formula & symmetry & case & theory & remark & result & experimental value \\
\hline
elpasolite Cs$_2$NaYbCl$_6$ & - & +2.4% (001) biaxial strain & GGA-PBEsol & doubtful: two programs disagree under PBEsol; 4f levels left out & calculated band gap 5.27 eV & Cs2NaYbCl6 (Fm-3m): optical gap = 4.12 eV (nanostructure, UV-vis absorption) \\
Cr$_2$FeGaN & P4/mmm & +1.2% (001) biaxial strain & rMS-RPBEl & doubtful & energy relative to the unstrained cell 4.400 meV/atom; mean in-plane stress, positive in tension 5.005 GPa & - \\
NiMo & Pm$\bar{3}$m & - & HSE12 & - & density of states within about 0.2 eV of the Fermi level 0.520 states/eV per atom; mean Fermi velocity 6.716 10⁵ m/s & - \\
ordered BeBr$_{1.5}$I$_{0.5}$ & Cm & same cell size and shape as Be$_2$Cl$_3$I & HSE06+D3 & - & mean distance to the nearest neighbour 2.204 Å; mean distance from the Br site to its 2 nearest neighbours 2.167 Å & - \\
PtNiGe$_2$ & Pm & +1.2% (100) biaxial strain & r²SCAN & - & density of states within about 0.4 eV of the Fermi level 0.296 states/eV per atom; energy relative to the unstrained cell 2.907 meV/atom; mean in-plane stress, positive in tension 2.636 GPa & - \\
Nb$_2$Sn$_3$Pb & Fdd2 & - & PET-MAD-S 1.6 (machine-learned potential) & - & formation energy -0.05 eV per atom & - \\
Ba2SnWS6 & Pmn21 & - & GGA-PBEsol & doubtful: the gap is so narrow that the bands may be inverted & hole mass (harmonic mean over directions) 0.915 m_e & - \\
AgCdAsS$_4$ & I$\bar{4}$ & - & GGA-PBEsol & - & lowest optical phonon at the zone centre (negative if imaginary) 42.57 cm⁻¹; mean electronic relative permittivity 6.660; long-wavelength refractive index (mean over directions) 2.581 & - \\
In2GaAlP4 & R3m & -0.8% biaxial strain in the (0001) plane & PBE0 & - & calculated smallest direct gap 2.439 eV & - \\
Ti4Ru3Al & Pmmm & - & LDA & - & calculated band gap 0.00 eV & - \\
VNiBi & P6$_3$/mmc & - & optB88-vdW & not the ground state & calculated band gap 0.00 eV & - \\
Mg4NiPd2Ag & R-3m & - & PET-OMat-S (machine-learned potential) & - & bulk modulus 83 GPa & - \\
PbB$_2$Se$_4$ & I422 & - & WC & - & elastic constant C33 134.6 GPa & - \\
Ag3AsO4 & P-43n & -2% biaxial strain in the (001) plane & GGA-PBEsol & - & volume 14.0 Å³ per atom & unstrained Ag3AsO4 (P-43n): volume = 14.31 Å³/atom (diffraction) \\
PbZnSe$_2$ & R$\bar{3}$m & under 1.5 GPa pressure & SCAN & - & density of states within about 0.2 eV of the Fermi level 0.033 states/eV per atom & - \\
RbCaH3 & Pm-3m & +1.6% biaxial strain in the (001) plane & GGA-PBEsol & - & energy relative to the unstrained cell 1.508 meV/atom; mean in-plane stress, positive in tension 0.937 GPa & - \\
rock-salt InP & Fm-3m & - & LDA & - & formation energy -0.04 eV per atom & InP (F-43m): formation enthalpy = -0.46 eV/atom (298 K) \\
Pb$_5$S$_2$SeTe$_2$ & I4mm & under 2 GPa pressure & r²SCAN & - & electron effective mass 0.54 electron masses & - \\
Be$_2$Zn$_2$STe$_3$ & R3m & shear strain of +2.25% between the [11$\bar{2}$0] and [0001] directions & r²SCAN+D3(BJ) & - & calculated band gap 1.22 eV & - \\
Hf3TiO8 & R-3m & - & HSE & - & lattice constant a 3.525 Å; lattice constant c 34.17 Å; density 9.641 g/cm³; mean distance to the nearest neighbour 2.118 Å; shortest distance from O to its first shell of neighbours 2.022 Å; longest distance from O to its first shell of neighbours 2.473 Å & - \\
bcc wolfram & - & - & r²SCAN & - & volume 15.9 Å³ per atom & volume = 15.85 Å³/atom (diffraction) \\
Rb2TeO2F4 & I4/m & -2.25% uniaxial strain along [100] & GGA-PBEsol & - & median energy of the optical transitions 11.02 eV; energy relative to the unstrained cell 0.717 meV/atom; uniaxial stress, positive in tension -0.386 GPa & - \\
Mg$_2$Zn$_3$STe$_4$ & R3m & - & optPBE-vdW & doubtful: it includes the strain energy of another functional's geometry & formation energy -0.67 eV per atom & - \\
Mn$_2$Pd$_5$Si & Pbam & same cell size and shape as Mn$_2$Ni$_5$Si & GGA-PBEsol & - & magnetic moment 1.06 μB per atom & - \\